First-principles data

## hexagonal AcHCl₂ (No. 194)
rev-vdW-DF2 results
density: 5.08 g/cm³
energy above competing phases: 18 meV/atom

## hexagonal Fe₂Mo₃O₈ (No. 186)
r²SCAN+U results
largest atomic moment: 3.45 μB
magnetisation: 0.00 T
lead of parallel spins over the best other order: -8 meV per magnetic atom
experiment: ordered moment = 4.6 μB (for Fe, 4.2 K, neutron powder diffraction)

## orthorhombic MnIrP (No. 62)
DFT (PBE) results
net moment: 1.0 μB/atom

## Heusler Co₂TiSi
r2SCAN meta-GGA results
largest atomic moment: 1.17 μB
magnetisation: 0.50 T
size of the spin polarisation at Fermi level: 100 %
lead of parallel spins over the best other order: 142 meV per magnetic atom
experiment: saturation moment per atom = 0.49 μB (L2_1)

## tetragonal AcSbS (No. 129)
r2SCAN meta-GGA results
volume: 29 Å³/atom

## cubic K₃VS₄ (No. 217)
r²SCAN+rVV10 results
remark: the crystal is unstable
energy to give off solid S: 1.03 eV per S atom

## RhIrO4 (P-421m)
DFT (PBEsol) results
net moment: 0.0 μB/atom

## delafossite CuCoO₂ (No. 166)
r²SCAN+U results
density: 6.54 g/cm³
energy above competing phases: -10 meV/atom

## orthorhombic Rb₂SnI₄ (No. 64)
r²SCAN+rVV10 results
energy of formation: -1.2 eV/atom

## tetragonal Gd₂NiSb₄ (No. 115)
r²SCAN+rVV10 results
volume: 25 Å³/atom

## Ni3Ga (Pm-3m)
r2SCAN meta-GGA results
shear modulus: 91 GPa
Young's modulus: 237 GPa

## trigonal FeScIrO₆ (No. 143)
r²SCAN+U results
volume: 11 Å³/atom

## monoclinic CsRbCr₂Cl₆ (No. 9)
r²SCAN+rVV10 results
net moment: 0.0 μB/atom

## triclinic CsB₂F₇ (No. 1)
DFT (PBE) results
energy of formation: -2.9 eV/atom

## rhombohedral PSI₃ (No. 160)
HSE06 hybrid DFT results
calculated least direct gap: 2.26 eV

## BaMoAl4Ge2 (P4/mmm)
r2SCAN meta-GGA results
density: 4.90 g/cm³
cohesive energy: 3.92 eV/atom
states at Fermi level: 0.19 per eV per atom

## orthorhombic Ac₂Ti₂O₇ (No. 36)
r2SCAN meta-GGA results
volume: 13 Å³/atom

## tetragonal GdAg₃ (No. 139)
r2SCAN meta-GGA results
bulk modulus: 81 GPa

## Mn2CoGe2 (P21/m)
r2SCAN meta-GGA results
energy of formation: -0.1 eV/atom

## FeRuO3F2 (Cc)
r2SCAN meta-GGA results
largest atomic moment: 3.81 μB
magnetisation: 0.00 T
lead of parallel spins over the best other order: -130.7 meV per magnetic atom

## CsNaPtS2 (Cmc21)
r²SCAN+rVV10 results
calculated band gap: 1.4 eV

## monoclinic Li₂WO₄·H₂O (No. 4)
r²SCAN+rVV10 results
density: 3.92 g/cm³
energy above competing phases: 30 meV/atom
cohesive energy: 5.04 eV/atom

## monoclinic K₂MoO₄ (No. 12)
r2SCAN meta-GGA results
volume: 18 Å³/atom
experiment: volume = 18.21 Å³/atom (diffraction)

## orthorhombic NiMn₂P₃O₉F₃ (No. 36)
r²SCAN+rVV10 results
density: 3.66 g/cm³
energy above competing phases: 18 meV/atom
cohesive energy: 5.19 eV/atom